First-principles data

* hcp Ar: HSE06+D3 calculated minimum direct band gap 10.20 eV, Hill-averaged shear modulus GH 1.27 GPa, modulus of elasticity (Hill average) 3.27 GPa, elastic constant C11 4.45 GPa, elastic constant C12 1.87 GPa, elastic constant C13 1.37 GPa; vs lab value: Ar (Fm-3m): band gap = 14.16 eV (limit of the j=3/2 exciton series); Ar (solid, Fm-3m): shear modulus = 1 GPa (76.8 K, Hill average of single-crystal elastic constants), Young's modulus = 3.5 GPa (0 K)
* Ti2ZrMoTe8 in P2/m: HSE06 average DOS within approximately ±0.4 eV of the Fermi level 0.254 states/eV per atom, electron spin polarization in an energy window around EF 28.10 %, max. atomic spin moment ms 2.236 μ_B
* Li4Sn2S5O in Cm: mBJ conduction-band effective mass 0.50 m₀
* TiGe in Cmmm, using the TiSi cell parameters: PET-OMat-S (machine-learned potential) lowest zone-centre optic mode frequency (negative when imaginary) 115.2 cm^-1
* TaGe2 in Pnma, +1.5% uniaxial strain along [100]: HISS calculated energy band gap 0.00 eV; vs lab value: unstrained TaGe2 (phase not stated): band gap = 0 eV (metallic, no gap)
* MoSbF6 in R-3: HSE06 max. atomic spin moment ms 2.627 μ_B, median ħω of optical transitions 10.01 eV
* HfTa2N in P4/nmm: r2SCAN ΔHf -0.91 eV/atom
* CuGa2PS2 in I-4m2, +4.5% uniaxial strain along [001]: PBEsol conduction-band effective mass 0.11 m₀
* Zr2WTiTe8 in C2/m: r2SCAN+rVV10 ΔHf -0.67 eV/atom
* KIn6 in Pm-3m: r2SCAN average DOS within approximately ±0.2 eV of the Fermi level 0.408 states/eV per atom, elastic constant C11 52.32 GPa, elastic constant C12 5.53 GPa, elastic constant C44 -1.89 GPa
* CrMn2Pd in Fm-3m: LDA (remark: doubtful) average DOS within approximately ±0.2 eV of the Fermi level 1.165 states/eV per atom, Fermi-surface average of vF 2.270 10⁵ m/s, electron spin polarization in an energy window around EF -37.95 %, max. atomic spin moment ms 2.576 μ_B
* C10H8Br2Cl2N2Pt in P-1, under 2 GPa: r2SCAN+D3(BJ) first-shell C bond distance (max.) 1.384 Å, relative volume change -9.774 %
* GeCO4 in I-4: MACE-MPA-0 (machine-learned potential) bulk modulus K 45 GPa
* Al2BN2As in P3m1, on the lattice of Al2BN2P: HSEsol calculated energy band gap 0.00 eV
* Fe4Pt3Ni in I4/mmm: SevenNet-l3i5 (machine-learned potential) (remark: without LO-TO splitting) maximum zone-center phonon frequency (no LO-TO splitting) 272 cm^-1
* ZnCdH4F8 in F222: HSE06 calculated energy band gap 7.12 eV